| formula | symmetry | system | functional | volume [Å³/atom] | measured |
|---|---|---|---|---|---|
| lead cadmium tin selenide (PbCdSn<sub>2</sub>Se<sub>4</sub>) | No. 47 | - | PET-MAD-S 1.6 (machine-learned potential) | 27 | - |
| Ba2ZrTiN4 | P4mm | +1.2% biaxial strain in the (001) plane | MACE-MPA-0 (machine-learned potential) | 18 | - |
| NiSn | P63/mmc | - | r2SCAN+rVV10 | 17 | volume 18.18 Å³/atom (diffraction) |
| CsMgZn3P3 | Pmm2 | - | HSE06 hybrid DFT | 23 | - |
| LiCuIn2Te4 | I-42m | - | PBE0-1/3 | 31 | - |
| Y-Zr-Zn compound YZrZn<sub>2</sub> | No. 123 | - | DFT (PBEsol) | 20 | - |
| magnesium indium selenide (MgIn<sub>2</sub>Se<sub>4</sub>) | No. 97 | - | PET-OMat-S (machine-learned potential) | 27 | - |
| MgB<sub>2</sub>C<sub>2</sub> | No. 58 | - | MACE-MPA-0 (machine-learned potential) | 9 | - |
| Mg3HgTe4 | P-43m | - | HSE06 hybrid DFT | 34 | - |
| delafossite CoPdO<sub>2</sub> | - | [1-100] axis strained uniaxially by -0.75% | MACE-MPA-0 (machine-learned potential) | 11 | - |
| Zr-Rh compound ZrRh | No. 62 | - | PET-OMat-S (machine-learned potential) | 18 | volume 19.66 Å³/atom (diffraction) |
| NaO3 | P21 | +0.5% uniaxial strain along [001] | r2SCAN meta-GGA | 13 | unstrained NaO3 (Imm2): volume 13.33 Å³/atom (diffraction) |